{"compound": "YIn3Ga3AlN8", "space_group": "Pm", "method": "PET-MAD-S 1.6+D3(BJ) (machine-learned potential)", "shear modulus (Hill average) [GPa]": 65.37, "Young's modulus (Hill average) [GPa]": 172.3, "highest zone-centre vibration of the computed cell [cm⁻¹]": 789.6, "energy of mixing from In4Ga3AlN8 and Y4Ga3AlN8 in the Pm structure [meV/atom]": 6.490, "Poisson's ratio (Hill average)": 0.318, "longitudinal speed of sound in a polycrystal [km/s]": 6.374}
{"compound": "YInO3", "space_group": "R32", "method": "GGA-PBEsol", "remark": "doubtful", "hole mass (harmonic mean over directions) [m_e]": 1.762}
{"compound": "ordered In0.5Ga0.5N", "space_group": "Pmc2_1", "system": "(010) slab, thickness t = 5.9 Å", "method": "GGA-PBE", "electron affinity [eV]": 4.3}
{"compound": "KCdCl3", "space_group": "Pnma", "system": "(010) surface, 6.1 Å film", "method": "GGA-PBE", "surface energy [J/m2]": 0.1}
{"compound": "Ge2SiN4", "space_group": "R3m", "method": "GGA-PBE", "volume [Å³/atom]": 10}
{"compound": "Li2CuAgS2", "space_group": "P-4m2", "method": "PET-OMAD-S (machine-learned potential)", "volume [Å³/atom]": 16}
{"compound": "ordered Sb2Te2.5Se0.5", "space_group": "Cm", "system": "(010) slab, thickness t = 6.3 Å", "method": "DFT-LDA", "remark": "doubtful: it includes the strain energy of another functional's geometry", "surface energy [J/m2]": 0.6}
{"compound": "BaCaTa2O6", "space_group": "Fm-3m", "method": "GGA-PBEsol", "computed band gap [eV]": 0.0}
{"compound": "NbW2MoSi8", "space_group": "Cmmm", "method": "GGA-PBEsol", "elastic Debye temperature [K]": 631.2}
{"compound": "LaSiGeTaO8", "space_group": "I-4m2", "method": "MACE-MPA-0+D3(BJ) (machine-learned potential)", "volume [Å³/atom]": 12}
{"compound": "BiSbSeSTe", "space_group": "P2/m", "method": "PBE+D3(BJ)", "mean distance from Se to its 3 nearest neighbours [Å]": 2.837, "mean distance from S to its 3 nearest neighbours [Å]": 2.730}
{"compound": "CsRbZrCl6", "space_group": "F-43m", "system": "neutral interstitial Li, 36-atom supercell, elemental reference states", "method": "GGA-PBE", "defect formation energy [eV]": -0.5}
{"compound": "C14 Laves phase CaLi2", "space_group": "P63/mmc", "method": "vdW-DF-cx", "density of states within about 0.4 eV of the Fermi level [states/eV per atom]": 0.707}
{"compound": "dolomite-type BaB2TiO6", "space_group": "R-3", "system": "Sb substituting for Ti, 1 in 4", "method": "HSE", "computed widest gap near the Fermi level [eV]": 2.853, "computed gap between filled and empty levels [eV]": 0.985, "net spin moment of the cell [μB]": 0.998, "largest spin moment on one atom [μB]": 0.322}
{"compound": "MgCdHgSe3", "space_group": "P3m1", "system": "neutral antisite Hg on the Mg sublattice, calculated in a cell of 24 atoms", "method": "PBE0@PBE", "computed widest gap near the Fermi level [eV]": 1.626, "computed gap between filled and empty levels [eV]": 1.626}
{"compound": "MgAu2Al", "space_group": "P6_3/mmc", "method": "EAM (force field)", "lowest optical phonon at the zone centre (negative if imaginary) [cm⁻¹]": 47.97}
{"compound": "Hf2S3Te", "space_group": "P3m1", "system": "neutral Te vacancy, 24-atom cell", "method": "PBE+D3(BJ)", "density of states within about 0.4 eV of the Fermi level [states/eV per atom]": 0.337}
{"compound": "WMo2", "space_group": "P-3m1", "system": "(0001) slab, thickness t = 10.9 Å", "method": "DFT-LDA", "remark": "doubtful: it includes the strain energy of another functional's geometry", "surface energy [J/m2]": 3.4}
{"compound": "zincblende AlSb", "system": "neutral antisite Al on the Sb sublattice, calculated in a cell of 32 atoms", "method": "HSE", "remark": "doubtful", "net spin moment of the cell [μB]": 2}
{"compound": "HfZr2CN2", "space_group": "P3m1", "method": "GGA-PBEsol", "lattice constant a [Å]": 3.238, "lattice constant c [Å]": 7.910}
{"compound": "FeTi2P2Cl2", "space_group": "Cm", "method": "r²SCAN", "remark": "doubtful: it includes the strain energy of another functional's geometry", "energy of formation [eV/atom]": -0.9}
{"compound": "zincblende InSb", "experiment": "volume = 33.85 Å³/atom (diffraction)", "method": "GGA-PBE", "volume [Å³/atom]": 37}
{"compound": "1T-CrTe2", "method": "RPBE", "remark": "doubtful: it includes the strain energy of another functional's geometry", "energy of formation [eV/atom]": -0.2}
{"compound": "Cd3InGaGeO8", "space_group": "Cm", "method": "DFT-LDA", "remark": "doubtful: the cell and its end members may not have kept one structure", "energy of mixing from Cd3In2GeO8 and Cd3Ga2GeO8 in the Cm structure [meV/atom]": 26.23}
{"compound": "KLaHf2O6", "space_group": "I-42m", "system": "(100) surface, 8.5 Å film", "method": "GGA-PBEsol", "ionization energy [eV]": 5.9}
{"compound": "HfTa2C3", "space_group": "Immm", "system": "(001) slab, thickness t = 9.6 Å", "method": "GGA-PBE", "surface energy [J/m2]": 3.6}
{"compound": "Si3SnGe2", "space_group": "Cm", "method": "PET-OMat-S (machine-learned potential)", "shear modulus (Hill average) [GPa]": 42.76, "Young's modulus (Hill average) [GPa]": 104.8, "highest zone-centre vibration of the computed cell [cm⁻¹]": 448.1, "energy of mixing from SiGe and SiSn in the Cm structure [meV/atom]": 26.67, "Poisson's ratio (Hill average)": 0.226, "Vickers hardness (empirical estimate) [GPa]": 6.456}
{"compound": "orthorhombic NiGe", "space_group": "Pnma", "method": "DFT-LDA", "remark": "doubtful: it includes the strain energy of another functional's geometry", "energy of formation [eV/atom]": -0.3}
{"compound": "NbNiAl2", "space_group": "I-4m2", "system": "(100) surface, 3.8 Å film", "method": "GGA-PBEsol", "remark": "doubtful", "density of states within about 0.2 eV of the Fermi level [states/eV per atom]": 0.644}
{"compound": "Bi2Sb2SeTe5", "system": "neutral antisite Te on the Bi sublattice in a sheet, calculated in a cell of 20 atoms", "method": "DFT-LDA", "remark": "doubtful", "work function [eV]": 4.8}
{"compound": "TaWMoAsP2", "space_group": "Cm", "method": "GGA-PBE", "energy of formation [eV/atom]": -0.5}
{"compound": "hcp Ru", "space_group": "P63/mmc", "system": "(11-20) surface, 8.2 Å film", "method": "EAM (force field)", "surface energy [J/m2]": 3.2}